DFT results

crystal	symmetry	system	functional	remark	calculated band gap [eV]	experiment
CaCuPt4	Cmmm, No. 65	-	DFT (PBEsol)	-	0.00	-
bismuth phosphide	R3m, No. 160	-	PBE+D3(BJ)	doubtful: so small a gap may close between the k-points	0.08	-
tetragonal bismuth oxybromide	P4/nmm, No. 129	two-dimensional structure, 3 layers	optB86b-vdW	-	2.21	bulk BiOBr (P4/nmm): optical gap 2.64 eV (powder, indirect, diffuse reflectance Tauc plot)
luzonite-type In3GaAs4	P-43m	-	B3LYP	doubtful: the run may have ended in a false, metastable or unconverged electronic or spin state	0.00	In0.75Ga0.25As (alloy, F-43m): band gap 0.57 eV (12 K, band-to-band photoluminescence peak)
ScAuGa (11-20)	P6_3mc, No. 186	8.9 Å film	DFT (PBE)	-	0.00	-
Si3GeSn2 (100)	Imm2, No. 44	4.1 Å film, hydrogen-capped	hybrid DFT (HSE06)	-	2.18	-
B2CSe	-	sheet	r2SCAN+rVV10	-	0.81	-
GeSiCSn (11-20)	P3m1, No. 156	7.5 Å film	rev-vdW-DF2	-	0.17	-
Ga2Al3NP4	Cm	(010) surface, 3.7 Å film	HSE06@PBE	-	3.12	-
Janus SnSSe	P3m1, No. 156	two-dimensional structure, 4 layers	hybrid DFT (HSE06)	-	1.22	SnSSe (alloy, P-3m1): band gap 1.59 eV (nanostructure, diffuse reflectance)
Sn2S3Se	Pmc21	-	HSE06@PBE	-	1.40	-
ZrGeO4	I41/a	(001) surface, 10.5 Å film	DFT (PBE)	-	3.87	-
SnGe5 (010)	Imm2, No. 44	12.4 Å film, hydrogen-capped	WC	-	0.34	-
Mn2Fe3	Fmmm, No. 69	-	DFT (r2SCAN)	-	0.00	-
Na4TeSeO6	P3, No. 143	-	HSE06@PBE	-	4.78	-
hexagonal close-packed iridium	-	-	DFT (r2SCAN)	-	0.00	Ir (fcc, Fm-3m): band gap 0 eV (a metal, no gap)
ordered WS1.5Se0.5	Pm, No. 6	two-dimensional structure, 2 layers	HSE06@PBE	-	1.89	-
Sn2GeSSe5	Cm	sheet, 3 layers	HSE06@PBE	-	1.04	-
ZrTeSe	-	two-dimensional structure	hybrid DFT (HSE06)	-	0.25	-
Sb2AsClBr2	Pmn2_1, No. 31	two-dimensional structure, 2 layers	HSE06@PBE	doubtful: the cells may differ in a second way, such as a distortion that only some of them made, so their differences needn't come from the stated change	1.57	-
Mg2SnSiN4	Pm	-	DFT (r2SCAN)	-	0.77	-
Ti5CoIn2N2	I4/mmm, No. 139	-	hybrid DFT (HSE06)	not the ground state	0.00	-
ordered Ge0.25Si0.75 (11-20)	P3m1, No. 156	3.9 Å film, hydrogen-capped	hybrid DFT (HSE06)	-	3.73	-
GeBiSbSe4	R3m, No. 160	two-dimensional structure, 2 layers	DFT-LDA	-	0.00	-